With DFT-LDA, we obtain for ScPd2Zn [#123] a D(E) averaged from about 0.2 eV below to about 0.2 eV above E_F of 0.633 states/eV per atom and a Fermi velocity averaged over the Fermi surface of 3.754 10⁵ m/s. Calculations on TiRu2 [Fd-3m] with HSE yield a D(E) averaged from about 0.2 eV below to about 0.2 eV above E_F of 0.932 states/eV per atom, a Voigt–Reuss–Hill shear modulus of 57.11 GPa, an E_Hill of 159.6 GPa, an elastic constant C11 of 318.0 GPa, an elastic constant C12 of 229.3 GPa and an elastic constant C44 of 67.64 GPa. With GGA-PBEsol, we obtain for Sn4SiGe5 [#44] (-2% biaxial strain parallel to (010)) a D(E) averaged from about 0.2 eV below to about 0.2 eV above E_F of 0.097 states/eV per atom, a strain energy per atom of 6.830 meV atom⁻¹ and an average in-plane stress (tensile positive) of -2.041 GPa. With HSE, we obtain for NiAs-type SnCu (+1.2% biaxial strain parallel to (10-10)) (remark: doubtful: the k-mesh, or the interpolation on it, may be too coarse) a D(E) averaged from about 0.2 eV below to about 0.2 eV above E_F of 0.277 states/eV per atom and a Fermi velocity averaged over the Fermi surface of 13.04 10⁵ m/s. Calculations on Ni3SnN [#221] (-3% biaxial strain parallel to (111)) with optB88-vdW yield a D(E) averaged from about 0.2 eV below to about 0.2 eV above E_F of 0.760 states/eV per atom, a strain energy per atom of 10.87 meV atom⁻¹ and an average in-plane stress (tensile positive) of -5.038 GPa. Calculations on MoSi [Cmcm] with GGA-PBEsol yield a D(E) averaged from about 0.2 eV below to about 0.2 eV above E_F of 0.497 states/eV per atom, a Fermi velocity averaged over the Fermi surface of 3.413 10⁵ m/s, a polarization-averaged intraband plasma energy of 3.537 eV and an orientationally averaged ρλ figure of merit of 16.37 10⁻¹⁶ Ω m². With GGA-PBEsol, we obtain for BaCaZn2Ge2 [P-3m1] (on the lattice of BaCaZn2Sn2) (remark: doubtful: it relaxed to a cell whose proportions differ from the given one's by over 8%) a D(E) averaged from about 0.2 eV below to about 0.2 eV above E_F of 0.221 states/eV per atom. Calculations on ZrTiSi [I4/mmm] with LDA (VWN) yield a D(E) averaged from about 0.2 eV below to about 0.2 eV above E_F of 0.929 states/eV per atom. Calculations on Hf2WAl3 [#166] with HSE yield a D(E) averaged from about 0.2 eV below to about 0.2 eV above E_F of 0.439 states/eV per atom, a Voigt–Reuss–Hill shear modulus of 105.3 GPa, an E_Hill of 257.2 GPa, an elastic constant C11 of 277.6 GPa, an elastic constant C12 of 83.11 GPa and an elastic constant C13 of 93.87 GPa. With r²SCAN, we obtain for NbPdGeSi [#31] a D(E) averaged from about 0.2 eV below to about 0.2 eV above E_F of 0.749 states/eV per atom. With HSE, we obtain for VNb [#65] a D(E) averaged from about 0.2 eV below to about 0.2 eV above E_F of 1.080 states/eV per atom and a Fermi velocity averaged over the Fermi surface of 6.151 10⁵ m/s. With TM, we obtain for MoAlC [P4/nmm] a D(E) averaged from about 0.2 eV below to about 0.2 eV above E_F of 0.483 states/eV per atom. Calculations on Sc3AlO [Pm-3m] (on the lattice of Sc3GaO) with r²SCAN yield a D(E) averaged from about 0.2 eV below to about 0.2 eV above E_F of 0.624 states/eV per atom, a polarization-averaged intraband plasma energy of 3.784 eV and an orientationally averaged ρλ figure of merit of 13.23 10⁻¹⁶ Ω m². Calculations on Y3NiAg2 [#123] with WC yield a D(E) averaged from about 0.2 eV below to about 0.2 eV above E_F of 0.735 states/eV per atom. Calculations on SrLa [#129] with revTPSS yield a D(E) averaged from about 0.2 eV below to about 0.2 eV above E_F of 1.223 states/eV per atom. With r²SCAN, we obtain for CuAl4Si [#166] (cell parameters taken from PtAl4Si) a D(E) averaged from about 0.2 eV below to about 0.2 eV above E_F of 0.290 states/eV per atom. With PBEsol+SOC, we obtain for ZrCu2Hg [#225] (cell parameters taken from ZrCu2Zn) a D(E) averaged from about 0.2 eV below to about 0.2 eV above E_F of 0.304 states/eV per atom and a Fermi velocity averaged over the Fermi surface of 5.576 10⁵ m/s. With r²SCAN, we obtain for RhPt2Sn [P4/mmm] (+2.4% uniaxial strain along [110], other dimensions held) a D(E) averaged from about 0.2 eV below to about 0.2 eV above E_F of 0.649 states/eV per atom, a Fermi velocity averaged over the Fermi surface of 2.919 10⁵ m/s, a strain energy per atom of 9.712 meV atom⁻¹ and a uniaxial stress (tension positive) of 7.555 GPa. With rVV10, we obtain for TaW3Ru2 [Cmmm] (on the lattice of TaW3Ag2) a D(E) averaged from about 0.2 eV below to about 0.2 eV above E_F of 1.306 states/eV per atom. When unstrained Na (Im-3m) is measured, the plasma energy is 5.7 eV (by fitting optical data) and the plasma energy is 5.91 eV (from optical plasma edge, core polarisation neglected). Calculations on Na (elemental sodium) [#229] (-1.5% biaxial strain parallel to (111)) with rVV10 yield a D(E) averaged from about 0.2 eV below to about 0.2 eV above E_F of 0.439 states/eV per atom, a Fermi velocity averaged over the Fermi surface of 10.95 10⁵ m/s, a polarization-averaged intraband plasma energy of 6.231 eV, an in-plane Drude plasma frequency of 6.233 eV, a c-axis Drude plasma frequency of 6.228 eV and an orientationally averaged ρλ figure of merit of 13.37 10⁻¹⁶ Ω m². With vdW-DF3-opt1, we obtain for Cu3AgIn [Cm] (at 10 GPa) a D(E) averaged from about 0.2 eV below to about 0.2 eV above E_F of 0.270 states/eV per atom. With HSE12s, we obtain for Hf2TiSb [#123] a D(E) averaged from about 0.2 eV below to about 0.2 eV above E_F of 0.557 states/eV per atom, a spin polarization ratio near the Fermi energy of 18.40 % and a maximum local spin moment of 1.540 μ_B. Calculations on Sr2PdPtPb6 [#38] with BEEF-vdW yield a D(E) averaged from about 0.2 eV below to about 0.2 eV above E_F of 0.423 states/eV per atom. With HSE, we obtain for BaRhCoP2 [#119] a D(E) averaged from about 0.2 eV below to about 0.2 eV above E_F of 0.390 states/eV per atom, a Voigt–Reuss–Hill shear modulus of 65.11 GPa, an E_Hill of 160.6 GPa, an elastic constant C11 of 213.6 GPa, an elastic constant C12 of 73.26 GPa and an elastic constant C13 of 55.51 GPa.